Computed values

3C-AlN, under 3 GPa pressure by WC → V/N 10 Å3/atom [expt.: AlN (P63mc) at ambient pressure: volume 10.43 Å³/atom (diffraction)]
Na2PF in P3 by GGA-PBEsol → formation enthalpy -1.2 eV per atom
LaOBiS2 in P4/nmm by GGA-PBE → hole eff. mass (directional harmonic avg.) 1.547 m_0
GaSe, two-dimensional crystal by PBEsol+D3 (remark: without LO-TO splitting) → highest optical phonon frequency at Γ 319 cm⁻¹
Hf3ZrO8 in Pmm2 by GLLB-SC → electron effective mass m* 1.19 m_0
YAl3N4 in Cmmm, (001) plane strained biaxially by +1.5% by GGA-PBE → lattice parameter along the a axis 6.233 Å, lattice parameter b 8.700 Å, c 3.061 Å, ρ 4.520 g cm⁻³, average nearest-neighbor distance 2.120 Å, minimum distance from Al to its nearest neighbors 2.050 Å
GeF2 in P212121, -1% biaxial strain in the (100) plane by rev-vdW-DF2 → longest center-to-vertex distance in the F coordination polyhedron 1.922 Å, relative change in the (100) interplanar spacing 1.634 %
SiSn in P3m1, +3% biaxial strain in the (0001) plane by WC → electronic density of states near the Fermi level (within about 0.2 eV) 0.145 states/eV per atom